DFT results

crystal  space group  system  observed  functional  remark  result
1T-zirconium disulfide  -  -  -  PBEsol  -  highest phonon frequency as q → 0 including the nonanalytic term 342 cm⁻¹
cubic GeTe  Fm-3m  -  -  PBEsol  -  calculated direct gap Eg^dir 0.20 eV
rock salt chromium nitride  -  -  formation enthalpy = -123.1 kJ/mol (298 K)  PBEsol  -  formation energy per atom -0.59 eV per atom
hcp Mg  P63/mmc  -  -  HSE06  the same as without the splitting, since it has no polar mode  highest phonon frequency as q → 0 including the nonanalytic term 260 cm⁻¹
Ni3TeO6 (nickel orthotellurate)  R3  -  formation enthalpy = -1265 kJ/mol (powder, 298 K, transpiration vapour pressure)  MS2  -  formation energy per atom -1.15 eV per atom
monoclinic sodium hexafluoroaluminate  -  -  -  r²SCAN+D3  -  high-frequency dielectric constant 1.84
anatase titanium dioxide  -  -  volume = 11.37 Å³/atom (298 K, diffraction)  HSE06  -  volume per atom 11.3 Å³/atom
cubic titanium carbide  -  -  C44 = 175 GPa  r²SCAN+D4  -  C33 541 GPa; C44 190 GPa; C66 190 GPa
rock salt uranium monoxide  -  -  volume = 14.89 Å³/atom (diffraction)  revPBE+D3  -  volume per atom 14.0 Å³/atom
CaFeSi2O6  C2/c  -  bulk modulus = 119 GPa (hedenbergite, powder, isothermal, pressure derivative assumed 4, static compression)  PBE, Reuss's bound, as under hydrostatic pressure  -  B0 102 GPa
K3Ta2AsS11  Cc  on the r2SCAN structure  optical gap = 2.21 eV (powder, electronic absorption spectroscopy)  HSE06 with spin-orbit coupling  -  calculated bandgap energy 2.76 eV
NaGe3P3  Pmc21  -  -  vdW-DF-cx  -  formation energy per atom -0.18 eV per atom
beta-beryllium iodide  -  -  BeI2 (phase not stated): formation enthalpy = -192.6 kJ/mol  HSE06  it relaxed far from the starting structure  formation energy per atom -0.69 eV per atom
Cd2Re2O7  Fd-3m  -  -  PBE0  -  net magnetic moment μ 0.36 μB/atom
defect stannite HgIn2Te4  -  -  bulk modulus = 29.9 GPa (defect stannite, single crystal, 77 K or room temperature, ultrasonic pulse superposition)  r²SCAN+rVV10, Reuss's bound at 300 K  -  B0 29 GPa
zinc-blende AlP  F-43m  -  zone-centre LO phonon = 62.1 meV (zincblende)  PBE0  -  highest phonon frequency as q → 0 including the nonanalytic term 507 cm⁻¹; wavenumber of the LO mode at the zone centre 507 cm⁻¹
antiferroelectric orthorhombic lead hafnate  -  -  -  optB88-vdW  -  C33 258 GPa; C44 73.2 GPa; C66 84.0 GPa
aluminate sodalite Ca4Al6WO16  I-43m  -  volume = 14.85 Å³/atom (diffraction)  PBE  -  volume per atom 15.6 Å³/atom
CsBi4Te6  C2/m  -  a = 51.92, b = 4.402, c = 14.512 Å (single crystal, 293 K, single-crystal X-ray diffraction, on the paper's own axes)  RPBE  it relaxed far from the starting structure  a 53.726 angstrom; lattice parameter b 4.512 angstrom; lattice constant c 15.322 angstrom; lattice angle β 97.88 °
C15 TaV2  Fd-3m  -  -  HSEsol  -  site-resolved spin magnetic moment of Ta 0.03 μ_B; site-resolved spin magnetic moment of V 0.13 μ_B
ZnSb2O6 (zinc antimonate)  P42/mnm  -  band gap = 3.31 eV (single crystal, 295 K, UV-vis absorption edge)  HSE06, corrected for spin-orbit coupling  -  calculated bandgap energy 2.86 eV
jadarite NaLiHSiB3O8  -  -  -  B3LYP  -  C33 128 GPa; C44 31.3 GPa; C66 28.1 GPa
CuAl2-type Zr2Ni  -  -  C11 = 154.77 GPa (single crystal, 293 K), C12 = 128.2 GPa (single crystal, 293 K), C13 = 85 GPa (CuAl2 (C16) type); Zr2Ni (I4/mcm): Young's modulus = 76.82 GPa (polycrystal, film, nanoindentation)  rVV10  -  modulus of elasticity in shear (isotropic) 20.9 GPa; isotropic Young's modulus 59.4 GPa; isotropic Poisson's ratio 0.418; C11 161 GPa; C12 126 GPa; C13 89.9 GPa
cubic potassium tantalate  -  -  Debye temperature = 594 K (cubic perovskite, from elastic constants)  r²SCAN+D4  -  longitudinal sound velocity 7.48 km s⁻¹; shear wave velocity 4.41 km s⁻¹; characteristic Debye temperature Θ 619 K